Calculations on a neutral vacant Si site (Va_Si) (site 3 of 7) in GeSi11 [Pmm2, orthorhombic] (24-atom host supercell) with DFT (PBE) yield a mean outward shift of the defect site's first shell of neighbours of -0.205 Å and a largest shift of a host atom of 0.335 Å.
Calculations on Ga substituting for Si (site 2 of 4) in SnSi4C5 [R3m] (1 in 12) with DFT (PBE) yield a lattice constant a of 3.201 Å, a lattice constant c of 39.75 Å and a change in volume per atom of 1.012 %.
With DFT (PBE), we obtain for the ordered Mg0.5Cd0.5S (11-20) surface [P3m1, trigonal] (thickness t = 10.2 Å) a calculated band gap of 2.37 eV.
Calculations on C replacing N (C_N) in rock-salt HfN (site fraction 1/16) with DFT (r2SCAN) (remark: doubtful) yield a substitution energy of 0.92 eV.
With DFT (r2SCAN), we obtain for a neutral vacant O site (Va_O) (site 3 of 4) in SnAl2Ga2O8 [C2/m, monoclinic] (39-atom supercell, elemental reference states) a formation energy of 6.32 eV.
Calculations on Mn3As2 [C2/m, monoclinic] with DFT (PBEsol) yield a density of states within about 0.2 eV of the Fermi level of 0.869 states/eV per atom, a spin polarisation near the Fermi level of -12.94 % and a largest spin moment on one atom of 2.786 μB. Measurements on it find an ordered moment of 4.48 μB (for Mn, give or take 0.13, the largest of four Mn sites, at 3 K, by neutron diffraction, on a powder).
Calculations on the α-cristobalite SiO2 (100) surface [P41212, tetragonal] (thickness t = 7.5 Å) with DFT (LDA) yield a calculated band gap of 5.43 eV. Experimentally, bulk SiO2 (phase not stated) has a band gap of 9.0 eV (300 K).
With DFT (PBEsol), we obtain for Sn2CdMgO6 [R3, rhombohedral] a static dielectric constant of 11.6.
Calculations on an atomically thin sheet of ScSbSeTe2 [R3m, rhombohedral] (1-layer-thick film) with PBE+D3(BJ) (remark: doubtful) yield an electron affinity of 4.84 eV.
With DFT (PBEsol), we obtain for the HgMnTe2 (11-20) surface [R3m, rhombohedral] (thickness t = 9.1 Å) (remark: not the ground state; doubtful) a density of states within about 0.2 eV of the Fermi level of 0.088 states/eV per atom and a spin polarisation near the Fermi level of -31.34 %.
With DFT (PBE), we obtain for S replacing Cl (S_Cl) in YAgCs2Cl6 [I4/mmm, tetragonal] (site fraction 1/18) (remark: doubtful) a net spin moment of the cell of 0.111 μB and a largest spin moment on one atom of 0.238 μB.
With DFT (PBE), we obtain for M'-type TaYO4 a lattice constant a of 5.147 Å, a lattice constant b of 5.534 Å, a lattice constant c of 5.333 Å, a density of 7.346 g/cm³, a mean distance to the nearest neighbour of 1.990 Å and a β of the conventional cell of 96.52 °. When it is measured, a = 5.295, b = 5.46, c = 5.108 Å (M' monoclinic, 300 K, P2/a setting, powder XRD, on the paper's own axes). When TaYO4 (M' monoclinic, P2/c) is measured, the density is 7.55 g/cm³ (lightly doped phosphor).